Computed values

| Crystal | Space group | Method | V/N [Å³/atom] | experimental value |
|---|---|---|---|---|
| CsCl-type CsF | Pm-3m | DFT (r2SCAN) | 24.0 | CsF (Fm-3m): volume 27.11 Å³/atom (diffraction) |
| KRaPS₄ | Pnma, orthorhombic | r2SCAN+rVV10 | 29.0 | - |
| C₈H₉F₈N₄NiP | C2/c, monoclinic | r2SCAN+rVV10 | 9.2 | - |
| Lu₂RuRh | Fm3̄m, cubic | DFT (r2SCAN) | 18.3 | - |
| Ba₂Al₂Ge₃ | C2/m, monoclinic | DFT (r2SCAN) | 27.7 | - |
| La₄PtIn₁₂ | Im3̄m, cubic | DFT (r2SCAN) | 26.0 | - |
| RbGaSi₃O₈ | P1̄, triclinic | DFT (r2SCAN) | 14.7 | - |
| YGaI₄ | C2/m, monoclinic | r2SCAN+rVV10 | 39.9 | - |
| CuFe₂Cl₆ | Cc, monoclinic | r2SCAN+U+rVV10 | 23.9 | - |
| Mg₄Zr | I4/mmm, tetragonal | DFT (r2SCAN) | 22.3 | - |
| Ca₂Ga | Pnma, orthorhombic | DFT (r2SCAN) | 29.1 | - |
| C₅H₆O₆U | P2₁/c, monoclinic | r2SCAN+rVV10 | 10.4 | volume 11.03 Å³/atom (298 K, diffraction) |
| Y11Rh4Zn9 | Cmmm | DFT (r2SCAN) | 21.5 | - |
| Mn9Fe4Ga11 | Cmmm | DFT (r2SCAN) | 14.0 | - |
| SrCu4Ge2 | Cmmm | DFT (r2SCAN) | 16.6 | - |
| CaLaCo | C2/m, monoclinic | r2SCAN+rVV10 | 29.5 | - |
| Nb5Ga | Cmmm | DFT (r2SCAN) | 17.5 | - |
| SrZn₂GeSi | I4mm, tetragonal | DFT (r2SCAN) | 19.6 | - |
| TlGd(SeO₄)₂ | P3̄m1, trigonal | DFT (r2SCAN) | 18.7 | - |
| Rb₂SrP₄O₁₂ | I4̄, tetragonal | DFT (r2SCAN) | 15.7 | - |
| kappa-Hf₉W₄Co | - | DFT (r2SCAN) | 19.6 | - |
| Rb₂WBr₅Cl | Fmm2, orthorhombic | r2SCAN+U+rVV10 | 31.2 | - |
| MgZr₆Zn₅ | Immm, orthorhombic | DFT (r2SCAN) | 18.9 | - |
| CoNiAs | P4/nmm, tetragonal | DFT (r2SCAN) | 12.3 | - |